At the optB88-vdW level, iron trigallide (space group P4₂/mnm) shows a longitudinal speed of sound of 5.21 km/s, a transverse speed of sound of 3.05 km/s and a Debye temperature of 397 K. When it is measured, the Debye temperature is 382 K (single crystal, calorimetric, T^3 term of heat capacity below 3 K).

At the optB86b-vdW level, tiemannite (mercuric selenide) shows a longitudinal speed of sound of 2.84 km/s, a transverse speed of sound of 1.23 km/s and a Debye temperature of 131 K. Experiment gives it a Debye temperature of 152 K (zinc blende, from elastic constants).

According to AM05, cubic BaSnO3 (space group Pm-3m) has a longitudinal speed of sound of 6.18 km/s, a transverse speed of sound of 3.64 km/s and a Debye temperature of 498 K. In the lab, BaSnO3 (Pm-3m) shows a longitudinal speed of sound of 6.373 km/s (polycrystal, 95% dense, ultrasonic pulse-echo), a transverse speed of sound of 3.82 km/s (polycrystal, 95% dense, 295 K, ultrasonic pulse-echo) and a Debye temperature of 522 K (cubic, ceramic, from elastic constants).

According to vdW-DF3-opt2, geversite (platinum diantimonide) has a longitudinal speed of sound of 4.22 km/s, a transverse speed of sound of 2.35 km/s and a Debye temperature of 271 K. Measurements on it find a Debye temperature of 330 K (pyrite, single crystal, 0 K, calorimetric, approximate).

At the vdW-DF-cx level, CeB6 (space group Pm-3m) shows a longitudinal speed of sound of 8.26 km/s, a transverse speed of sound of 4.96 km/s and a Debye temperature of 732 K. In experiments on CeB6 (Pm-3m), the Debye temperature is 390 K.

According to DFT-LDA, corundum-type titanium sesquioxide (space group R3̄c) has a longitudinal speed of sound of 8.81 km/s, a transverse speed of sound of 4.38 km/s and a Debye temperature of 681 K. As measured, Ti2O3 (R-3c) has a longitudinal speed of sound of 8.535 km/s (α-Al2O3 type, 296 K, Hill average of single-crystal constants, ultrasonic pulse), a transverse speed of sound of 4.529 km/s (α-Al2O3 type, 300 K, Hill average of single-crystal constants, ultrasonic pulse) and a Debye temperature of 674 K (corundum, calorimetric).

According to OFR2, copper has a longitudinal speed of sound of 5.10 km/s, a transverse speed of sound of 2.52 km/s and a Debye temperature of 369 K. Measurements on it find a longitudinal speed of sound of 5010 m/s (298 K, rolled), a transverse speed of sound of 2.298 km/s (298 K) and a Debye temperature of 347 K (compiled low-temperature limit).

According to r²SCAN+D4, Li₂Pd₃B (space group P4₃32) has a longitudinal speed of sound of 4.85 km/s, a transverse speed of sound of 2.10 km/s and a Debye temperature of 298 K. Experimentally, it has a Debye temperature of 228 K (from the heat capacity).

At the AM05 level, rock-salt TiN (space group Fm-3m) shows a longitudinal speed of sound of 10.2 km/s, a transverse speed of sound of 6.05 km/s and a Debye temperature of 946 K. Experimentally, it has a longitudinal speed of sound of 9.4 km/s (Brillouin scattering), a transverse speed of sound of 5.72 km/s (Brillouin scattering) and a Debye temperature of 636 K (B1, calorimetric, computed per mole of metal atoms only, low-temperature specific heat).

At the GGA-PBE level, K2NiF4-type distrontium ruthenate shows a longitudinal speed of sound of 6.11 km/s, a transverse speed of sound of 3.24 km/s and a Debye temperature of 447 K. As measured, it has a Debye temperature of 465 K (300 K, from elastic constants by resonant ultrasound spectroscopy).

At the r²SCAN level, zinc(II) oxide shows a longitudinal speed of sound of 6.03 km/s, a transverse speed of sound of 2.75 km/s and a Debye temperature of 404 K. As measured, ZnO (P63mc) has a longitudinal speed of sound of 6.4 km/s (zincite), a transverse speed of sound of 2.945 km/s (300 K) and a Debye temperature of 410 K (zincite, from elastic constants).

According to AM05, BaMn₂Sb₂ (space group I4/mmm) has a longitudinal speed of sound of 3.34 km/s, a transverse speed of sound of 1.85 km/s and a Debye temperature of 208 K. Measurements on it find a Debye temperature of 202 K (tetragonal ThCr2Si2-type, calorimetric, heat capacity).

At the RPBE level, β-pyrochlore RbOs₂O₆ shows a longitudinal speed of sound of 5.83 km/s, a transverse speed of sound of 3.42 km/s and a Debye temperature of 456 K. Experimentally, it has a Debye temperature of 186 K (β-pyrochlore).

At the BLYP level, DyCuGe (space group P6₃mc) shows a longitudinal speed of sound of 4.05 km/s, a transverse speed of sound of 2.30 km/s and a Debye temperature of 276 K.

According to SCAN, tetragonal TlSe (space group I4/mcm) has a longitudinal speed of sound of 2.34 km/s, a transverse speed of sound of 1.24 km/s and a Debye temperature of 132 K. Experiment gives it a Debye temperature of 180 K (tetragonal).

At the revPBE+D3 level, ThCr2Si2-type BaPd2As2 (space group I4/mmm) shows a longitudinal speed of sound of 4.16 km/s, a transverse speed of sound of 2.23 km/s and a Debye temperature of 271 K. Experiment gives BaPd2As2 (ThCr2Si2-type tetragonal, I4/mmm) a Debye temperature of 137 K (single crystal, calorimetric, specific heat).

At the r²SCAN+D3 level, aluminum arsenide shows a longitudinal speed of sound of 6.08 km/s, a transverse speed of sound of 3.47 km/s and a Debye temperature of 403 K. Experiment gives it a longitudinal speed of sound of 5.7 km/s (approximate, derived from GaAs/AlAs superlattice line frequencies with elastic model, along growth axis, Raman folded acoustic phonons) and a Debye temperature of 417 K (sphalerite).

According to DFT-LDA, orthopyroxene manganese metagermanate has a longitudinal speed of sound of 5.75 km/s, a transverse speed of sound of 2.81 km/s and a Debye temperature of 414 K. Experimentally, it has a Debye temperature of 230 K (orthopyroxene (enstatite type), calorimetric, from heat capacity between 15.6 and 29 K). Experimentally, MnGeO3 (ilmenite structure, R-3) has a longitudinal speed of sound of 6.96 km/s (polycrystal) and a transverse speed of sound of 3.61 km/s (polycrystal).

According to revPBE+D3, half-Heusler ZrCoSb has a longitudinal speed of sound of 5.70 km/s, a transverse speed of sound of 3.28 km/s and a Debye temperature of 412 K. When ZrCoSb (F-43m) is measured, the longitudinal speed of sound is 5.488 km/s (half-Heusler, ceramic), the transverse speed of sound is 3.123 km/s (polycrystal, 96% dense, ultrasonic pulse-echo) and the Debye temperature is 376 K (polycrystal, 96% dense, from elastic constants, from pulse-echo sound velocities).

At the GGA-PBEsol level, diamond cubic Si (space group Fd-3m) shows a longitudinal speed of sound of 8.69 km/s, a transverse speed of sound of 5.14 km/s and a Debye temperature of 621 K. In experiments on it, the longitudinal speed of sound is 8.95 km/s (298 K, isotropic average from elastic moduli), the transverse speed of sound is 5.35 km/s (298 K, isotropic average from elastic moduli) and the Debye temperature is 625 K (approximate value).

According to MS2, tephroite (manganese(II) orthosilicate) has a longitudinal speed of sound of 6.78 km/s, a transverse speed of sound of 3.38 km/s and a Debye temperature of 497 K. When it is measured, the longitudinal speed of sound is 6.99 km/s (300 K, isotropic average, from elastic constants), the transverse speed of sound is 3.636 km/s (olivine, single crystal, 298 K, Hill average of single-crystal constants, resonance) and the Debye temperature is 535 K (300 K, from elastic constants).

According to r²SCAN, iridium has a longitudinal speed of sound of 5.57 km/s, a transverse speed of sound of 3.26 km/s and a Debye temperature of 443 K. In the lab, it shows a longitudinal speed of sound of 5.38 km/s (298 K), a transverse speed of sound of 3.14 km/s (cubic, 0 K) and a Debye temperature of 420 K (low-temperature value).

At the revPBE level, gallium(III) arsenide shows a longitudinal speed of sound of 4.70 km/s, a transverse speed of sound of 2.82 km/s and a Debye temperature of 319 K. As measured, it has a longitudinal speed of sound of 5.24 km/s, a transverse speed of sound of 3.35 km/s (300 K) and a Debye temperature of 340 K (zincblende).

At the vdW-DF2 level, zinc-blende boron phosphide (space group F4̄3m) shows a longitudinal speed of sound of 11.2 km/s, a transverse speed of sound of 7.45 km/s and a Debye temperature of 1052 K. As measured, BP (F-43m) has a Debye temperature of 985 K.